{"compound": "YRu3SnSi", "space_group": "P-6m2", "method": "PBE", "magnetization M [μB/atom]": 0.09}
{"compound": "CoH3", "space_group": "R-3c", "method": "PBE", "volume per atom [A^3/atom]": 5.5}
{"compound": "thortveitite-type magnesium pyroarsenate", "method": "revPBE+D3(BJ)", "volume per atom [A^3/atom]": 12.2, "experiment": "volume = 11.77 Å³/atom (diffraction)"}
{"compound": "Ge3SSeTe", "space_group": "P3m1", "system": "-1.5% biaxial strain in the (11-20) plane", "method": "HSE06@PBE", "remark": "doubtful: the k-points may have missed a band edge, or a crossing of bands", "theoretical energy gap [eV]": 0.57}
{"compound": "AgCuCl2", "space_group": "P3m1", "system": "under an applied pressure of 2 GPa", "method": "PET-OMAD-S (machine-learned potential)", "volume per atom [A^3/atom]": 20.3}
{"compound": "GeSi2", "space_group": "Cm", "system": "under uniaxial strain of -2% in the [010] direction", "method": "PET-OMAD-S (machine-learned potential)", "E_strain [meV/atom]": 3.336, "uniaxial stress σ (positive in tension) [GPa]": -2.596}
{"compound": "cubic CsGeBr3", "space_group": "Pm-3m", "method": "r2SCAN", "volume per atom [A^3/atom]": 34.3}
{"compound": "D022 VAl3", "space_group": "I4/mmm", "method": "LDA+SOC", "remark": "doubtful", "density of states N(E) averaged over approximately E_F ± 0.2 eV [states/eV per atom]": 0.219}
{"compound": "InGaAlN3", "space_group": "Imm2", "system": "+3.6% (001) biaxial strain", "method": "r2SCAN", "theoretical direct gap E_g,dir [eV]": 1.562}
{"compound": "tellurium", "space_group": "Pm-3m", "method": "PBE+D3", "density of states N(E) averaged over approximately E_F ± 0.4 eV [states/eV per atom]": 0.572, "ΔE relative to P3121 [meV/atom]": 26.51}
{"compound": "LiCu2", "space_group": "P-3m1", "system": "fixed LiAg2 cell", "method": "PBE", "average nearest-neighbor distance ⟨d_NN⟩ [Å]": 2.722, "mean bond length between the Cu site and its 12 nearest neighbours [Å]": 2.859}
{"compound": "W2CO", "space_group": "P-6m2", "method": "SevenNet-0 (machine-learned potential)", "volume per atom [A^3/atom]": 11.4}
{"compound": "NbWS3Se", "space_group": "P3m1", "method": "PBE+D3(BJ)", "ρ_0 × λ (∥ c) [10⁻¹⁶ Ω m²]": 126.8}
{"compound": "Co2PdNi", "space_group": "R-3m", "system": "-3% (0001) biaxial strain", "method": "PBEsol", "lattice parameter a [Å]": 2.477, "c-axis lattice parameter [Å]": 50.36, "density ρ [g/cc]": 10.53, "average nearest-neighbor distance ⟨d_NN⟩ [Å]": 2.446, "shortest center-to-vertex distance in the Pd coordination polyhedron [Å]": 2.477, "distance from Pd to its farthest first-shell neighbor [Å]": 2.852}
{"compound": "silicon carbide", "space_group": "P-6m2", "method": "PBEsol", "volume per atom [A^3/atom]": 9.0, "experiment": "SiC (R3m): volume = 10.33 Å³/atom (diffraction)"}
{"compound": "TaCoAl10", "space_group": "R-3", "system": "-0.8% (0001) biaxial strain", "method": "WC", "density of states N(E) averaged over approximately E_F ± 0.4 eV [states/eV per atom]": 0.352}
{"compound": "ZrW3C4", "space_group": "R-3m", "system": "fixed ZrNb3C4 cell", "method": "r2SCAN", "density of states N(E) averaged over approximately E_F ± 0.2 eV [states/eV per atom]": 0.445}
{"compound": "Sn2C3Si3", "space_group": "Cm", "system": "under uniaxial strain of +1.5% in the [001] direction", "method": "LDA", "theoretical energy gap [eV]": 0.00}
{"compound": "HfNiSi4", "space_group": "R-3m", "method": "PBE", "volume per atom [A^3/atom]": 15.7}
{"compound": "α-TiNBr", "space_group": "Pmmn", "method": "PBE+D3(BJ)", "remark": "without LO-TO splitting", "highest phonon wavenumber at q = 0 (without LO–TO splitting) [1/cm]": 643}
{"compound": "GeSi2O6", "space_group": "C2", "system": "+2% (001) biaxial strain", "method": "PBEsol", "lattice parameter a [Å]": 8.843, "unit-cell edge length b [Å]": 5.025, "c-axis lattice parameter [Å]": 5.475, "density ρ [g/cc]": 3.069, "average nearest-neighbor distance ⟨d_NN⟩ [Å]": 1.639, "shortest center-to-vertex distance in the O coordination polyhedron [Å]": 1.623}
{"compound": "In2S3", "space_group": "I41/amd", "system": "-0.5% biaxial strain in the (001) plane", "method": "LDA", "out-of-plane strain normal to (001) [%]": 0.682}
{"compound": "SiGe", "space_group": "Imm2", "method": "PBE0", "theoretical energy gap [eV]": 1.75, "experiment": "Si0.5Ge0.5 (alloy, amorphous): optical gap = 1.43 eV (film, hydrogenated a-Si,Ge:H, about 50 at.% Ge, magnetron sputtered, Tauc plot)"}
{"compound": "Gd2Zr3Ir3", "space_group": "P6_3/mcm", "method": "PBE+U", "lattice parameter a [Å]": 8.122, "c-axis lattice parameter [Å]": 5.944}
{"compound": "BaFe2P2I2", "space_group": "Immm", "system": "nonmagnetic calculation", "method": "PBE", "density of states N(E) averaged over approximately E_F ± 0.4 eV [states/eV per atom]": 0.820}
{"compound": "Sr2FeVO6", "space_group": "P4/mmm", "method": "PET-OMat-S (machine-learned potential)", "c44 [GPa]": 93.99, "Poisson's ratio from the Hill-averaged bulk and shear moduli": 0.239, "longitudinal wave velocity of the polycrystalline aggregate [km/s]": 7.037, "transverse sound velocity v_t of the polycrystalline aggregate [km/s]": 4.121, "Debye temperature from elastic constants [K]": 593.4}
{"compound": "Sc2ZrAs2Se2", "space_group": "Pmmm", "system": "+3% (010) biaxial strain", "method": "PBEsol", "volume per atom [A^3/atom]": 23.0}
{"compound": "LaFeSe3", "space_group": "Pm-3m", "system": "on the lattice of LaFeS3", "method": "PBE", "magnetization M [μB/atom]": 0.49}
{"compound": "CoInNi", "space_group": "P3m1", "system": "fixed CoAgNi cell", "method": "PBEsol", "magnetization M [μB/atom]": 0.00}
{"compound": "NaPd4Sb2", "space_group": "R-3m", "method": "PBEsol", "density of states N(E) averaged over approximately E_F ± 0.2 eV [states/eV per atom]": 0.500}
{"compound": "ScHfH4", "space_group": "R-3m", "method": "PBE", "volume per atom [A^3/atom]": 8.7}
{"compound": "HfPtS4", "space_group": "P2/m", "system": "+0.8% biaxial strain in the (001) plane", "method": "optB88-vdW", "remark": "doubtful: the k-points may have missed a band edge, or a crossing of bands", "electron effective mass m* [m_e]": 0.45}